DFT results

zincblende AlAs (F-43m, No. 216), on the r2SCAN structure / r2SCAN with independent particles and r2SCAN's gap / electronic dielectric constant 8.43; vs expt.: electronic permittivity 8.2 (zinc-blende)
rock-salt CaO (Fm-3m), on the r2SCAN+D4 structure / DFT (r2SCAN) / electronic dielectric constant 3.52; vs expt.: electronic permittivity 3.28 (NaCl type)
CoTiO3 (R-3), on the r2SCAN+U structure / r2SCAN+U with independent particles and r2SCAN+U's gap / electronic dielectric constant 5.67; vs expt.: electronic permittivity 4.08 (ilmenite, single crystal, along c, 300 K, far-infrared reflectivity fit)
LiH (Fm-3m, No. 225) / r2SCANh / electronic dielectric constant 3.79; vs expt.: electronic permittivity 3.6 (low temperature)
rutile MnF2 / PBEsol+U (remark: on the crystal relaxed again in that, with a U of 3.9 eV on Mn) / electronic dielectric constant 2.48; vs expt.: electronic permittivity 2.25 (rutile, single crystal, along c, infrared reflectivity)
rock-salt BaS (Fm-3m), on the r2SCAN+rVV10 structure / r2SCAN+rVV10 with independent particles and G0W0's gap / electronic dielectric constant 4.08; vs expt.: electronic permittivity 4.64 (rock-salt)
α-BiB3O6 (C2) / revPBE (remark: it relaxed far from the starting structure) / electronic dielectric constant 3.25; vs expt.: electronic permittivity 2.9 (monoclinic, single crystal, along b, 300 K, polarized IR reflectivity)
cubic SrF2 (Fm-3m) / PBE0 / electronic dielectric constant 2.09; vs expt.: electronic permittivity 2.08 (square of refractive index, labelled sodium D line)